With WC, we obtain for HfZr2TiN2 (Amm2) a volume of 14.7 Å³/atom. Calculations on zinc diphosphide (ZnP2) (Pna21) (5 GPa) with DFT-r2SCAN yield a volume of 18.5 Å³/atom. Measurements on ZnP2 (P43212) at ambient pressure find a volume of 19.82 Å³/atom (diffraction). Calculations on BaSrCoPb3 (Fddd) with DFT-PBE yield a volume of 34.1 Å³/atom. With PET-OMat-S (machine-learned potential), we obtain for ScTiCu (P4/nmm) a volume of 17.5 Å³/atom. With DFT-r2SCAN, we obtain for HfTiMo2O10 (P-1) a volume of 15.3 Å³/atom. Calculations on LaIr2GeSi (I4mm) with AM05 yield a volume of 17.7 Å³/atom. With DFT (LDA), we obtain for AgIrS2 (P-3m1) (remark: doubtful: it relaxed to a cell whose proportions differ from the given one's by over 8%) a volume of 16.5 Å³/atom. Calculations on GdInS2 (R-3m) with DFT-PBEsol yield a volume of 25.0 Å³/atom. With DFT-r2SCAN, we obtain for BaScAuTe3 (Cmcm) a volume of 30.7 Å³/atom. Calculations on CuAgSn6 (R-3) with SevenNet-l3i5 (machine-learned potential) yield a volume of 25.3 Å³/atom. With PET-OMat-S+D3(BJ) (machine-learned potential), we obtain for AgAuS (C2/c) a volume of 21.9 Å³/atom. With DFT-PBEsol, we obtain for AuCuS (Cmcm) a volume of 17.9 Å³/atom.